HSE06 predicts that a (100) slab of Zn$_5$Au$_2$Co (I4/mmm) (7.9 Å slab) (remark: doubtful: it includes the strain energy of another functional's geometry) has a γ$_{surf}$ of 1.1 J m⁻².
r²SCAN gives BiLaTe (Pnma) a hole effective mass (harmonic mean over directions) of 0.354 m0.
PBEsol gives Heusler AlCo$_2$Ta a net magnetic moment μ of 0.5 μB per atom. Experimentally, it has a saturation moment per atom of 0.375 μB.
HSE06 gives a (0001) slab of Ag$_3$Te (P6$_3$/mmc) (4.7 Å slab) (remark: doubtful: it includes the strain energy of another functional's geometry) a γ$_{surf}$ of 0.5 J m⁻².
r2SCAN+rVV10 gives Rh$_2$Cr (Cmcm) an average volume per atom of 13 Å3/atom.
HSE06+D3(BJ) gives a neutral tungsten monovacancy in WSSe (Pnnm) (24 atoms per supercell, pure elements as reference) (remark: doubtful: it includes the strain energy of another functional's geometry) a formation energy E$_f$ of 6.0 eV.
r²SCAN gives CuSr$_2$Ge$_2$O$_7$ (P$\bar{4}$2$_1$m) a cell length a of 8.296 angstrom, a unit-cell edge length c of 5.208 angstrom, a density ρ of 4.597 g/cm3, an avg. NN distance r$_{NN}$ of 1.899 angstrom and a shortest interatomic distance of 1.723 angstrom.
r²SCAN predicts that a neutral carbon-on-gallium antisite defect in GaTi$_2$C (R$\bar{3}$m) (64-atom supercell) has an average outward displacement of the defect's nearest neighbors of 0.028 angstrom and a largest displacement magnitude among host-lattice atoms of 0.340 angstrom.
PBEsol predicts that a neutral argon interstitial defect in BiMgRbCl$_6$ (P312) (27-atom supercell) has a calculated widest band gap in the vicinity of the Fermi level of 3.730 eV and a calculated HOMO-LUMO energy gap ΔE$_{HL}$ of 3.730 eV.
r²SCAN predicts that the (010) surface of Ta3Nb2C5 (Immm) (4.4 Å film) has an electron work function of 3.2 eV.
r²SCAN gives Fe substituting for V (site 1 of 3) in TiV3O8 (P1) (1 in 9) (remark: doubtful: the average over energy may be far from the value at the Fermi level itself, and can even change the other way) a D(E) averaged from about 0.4 eV below to about 0.4 eV above E$_F$ of 0.218 states/eV per atom and an electron spin polarization in an energy window around E$_F$ of 65.92 %.
r²SCAN predicts that a neutral Sn-on-Tl antisite in Tl2Sn2S3 (C2/c) (28-atom cell, from the pure elements) has a formation energy E$_f$ of 0.9 eV.
MS1 predicts that a (110) slab of FeSc$_2$Mg (P4/mmm) (6.6 Å slab) has an electron work function of 3.6 eV.
r2SCAN+D3(BJ) gives VOF (P4$_1$2$_1$2) a net magnetic moment μ of 0.7 μB per atom.
rev-vdW-DF2 gives substitutional iodine on the tellurium site in MoW$_3$Se$_6$Te$_2$ (Pmm2) (1 of 4 replaced) a substitution energy of 0.7 eV.
HSE06 predicts that a (10$\bar{1}$0) slab of SnCo$_3$Nb$_2$ (P6$_3$/mmc) (4.3 Å slab) has a net magnetic moment μ of 1.0 μB per atom.
r²SCAN predicts that the (010) surface of GeSiCSn (Pmm2) (5.6 Å film) (remark: doubtful) has an electron work function of 4.7 eV.
PET-MAD-S 1.6 (machine-learned potential) gives SnC (R$\bar{3}$m) a ΔH$_f$ of 0.8 eV per atom.
LDA gives AlFe$_3$ (Fm$\bar{3}$m) a D(E) averaged from about 0.4 eV below to about 0.4 eV above E$_F$ of 1.145 states/eV per atom, an electron spin polarization in an energy window around E$_F$ of -20.90 % and a highest spin magnetic moment among all atomic sites of 2.313 μB. In experiments on AlFe3 (Fm-3m), the ordered moment is 2.14 μB (D03, for Fe, the other Fe site, not Fe1).
r2SCAN+rVV10 predicts that MnCa$_2$SbO$_6$ (C2/m) (remark: not the ground state) has a highest spin magnetic moment among all atomic sites of 3.425 μB.
PBEsol gives a (11$\bar{2}$0) slab of NiPt$_2$Ge$_4$ (R$\bar{3}$m) (3.9 Å slab) (remark: doubtful: the cells may differ in a second way, such as a distortion that only some of them made, so their differences needn't come from the stated change) a γ$_{surf}$ of 1.1 J m⁻².
SevenNet-0 (machine-learned potential) predicts that a neutral Rh vacancy (site 2 of 3) in La2YRh4Sb3 (P-4m2) (30-atom cell, from the pure elements) has a formation energy E$_f$ of 0.8 eV.
HSE03 gives a (11$\bar{2}$0) slab of NiCo$_3$ (R$\bar{3}$m) (3.7 Å slab) (remark: doubtful: it includes the strain energy of another functional's geometry) a γ$_{surf}$ of 2.0 J m⁻².
rVV10 predicts that a (110) film of CeAl (about 9 Å thick, with Y for the outermost Ce) has a net magnetic moment μ of 0.3 μB per atom.
PBEsol gives SnNi$_7$ (Fm$\bar{3}$m) a D(E) averaged from about 0.4 eV below to about 0.4 eV above E$_F$ of 1.349 states/eV per atom, an electron spin polarization in an energy window around E$_F$ of -37.94 % and a highest spin magnetic moment among all atomic sites of 0.589 μB.
PBEsol gives FeYSi (P4/nmm) a D(E) averaged from about 0.2 eV below to about 0.2 eV above E$_F$ of 0.962 states/eV per atom.
TM gives the (110) surface of AgBSe2 (I-42d) (10.0 Å film) a conduction band minimum below the vacuum level of 3.7 eV.
PBEsol gives substitutional silver on the palladium site (13-fold site) in BiPd$_2$ (P$\bar{6}$2m) (1 of 18 replaced) a D(E) averaged from about 0.4 eV below to about 0.4 eV above E$_F$ of 0.482 states/eV per atom.
r2SCAN+SOC predicts that substitutional zirconium on the tantalum site in Mo$_2$TaTi (P4/mmm) (1 of 8 replaced) has a substitution energy of 0.8 eV.
HSE06 predicts that PdF$_4$ (Fdd2) has a calculated direct band gap of 2.902 eV.
WC gives NiSi (Pmmn) a D(E) averaged from about 0.4 eV below to about 0.4 eV above E$_F$ of 0.283 states/eV per atom.
HSE12s gives Ni$_8$Ca (I4/mmm) a highest spin magnetic moment among all atomic sites of 0.913 μB.